AgHg2BSe4 (I-4) by r2SCANh → computed band gap Eg 0.62 eV
CaZnOS (P6_3mc, hexagonal) by HISS → HISS-predicted energy gap 4.65 eV, computed difference between the lowest direct and fundamental band gaps (E_dir − Eg) in HISS 0.00 eV [experimental value: optical gap 4.5 eV (the peak of the host exciton's band, not its onset, at 10 K, by luminescence excitation spectroscopy, on a powder)]
ordered In0.5Ga0.5I2 (Pnna, orthorhombic) by r2SCAN+rVV10 → net magnetic moment μ 0.00 μB per atom
Ga8SnO12F4 (C2/m, monoclinic) by rev-vdW-DF2 → calculated density 5.50 g/cm3
Fe4AlSi3 (P4/mmm, tetragonal), V_Fe^0 center, μ_Fe at the Fe-rich limit by r2SCAN → E_form 1.28 eV
Li3Ga3As4O12 (I-43d, cubic) by r2SCAN → calculated density 3.56 g/cm3, energy above the lowest-energy combination of other phases 69 meV per atom, E_coh 4.42 eV/atom
VRh2Al4 (I4/mmm, tetragonal) by r2SCAN → computed band gap Eg 0.00 eV
DyUO4 (I41/amd) by r2SCAN (remark: 4f moments left out) → largest atom-resolved magnetic moment 0.95 μ_B, Js 0.15 T, energy by which FM order is favored over the best competing order 4 meV per magnetic atom
SrNi7Si3 (P4/nmm) by r2SCAN → formation enthalpy -0.41 eV/atom
AlP (Pbam, orthorhombic) by r2SCAN+rVV10 → calculated density 2.32 g/cm3, energy above the lowest-energy combination of other phases 45 meV per atom, E_coh 4.34 eV/atom [experimental value: AlP (F-43m): density 2.38 g/cm³ (298 K), cohesive energy 4.21 eV per atom (atomisation enthalpy)]
SrV3O9 (C222_1, orthorhombic) by r2SCAN (remark: the magnetic order is undecided) → largest atom-resolved magnetic moment 0.37 μ_B, Js 0.05 T, energy by which FM order is favored over the best competing order 0.0 meV per magnetic atom
corundum-type In2O3 by r2SCAN → formation enthalpy -1.83 eV/atom [experimental value: formation enthalpy -925.92 kJ/mol (α, 298 K)]
OsAsP (P2_12_12_1, orthorhombic) by HSE06 → computed band gap Eg 1.32 eV
CsIrPtSiAs(001) surface (Imm2, orthorhombic) by r2SCAN → surface formation energy 0.32 J/m^2
Cd3Zn4Al4Se12 (P1, triclinic) by r2SCAN → calculated density 4.71 g/cm3, energy above the lowest-energy combination of other phases 40 meV per atom, E_coh 3.19 eV/atom
K2Sc6Te9 (P-62m, hexagonal) by PBEsol → resistivity ρ at 300 K 62.0 micro-ohm cm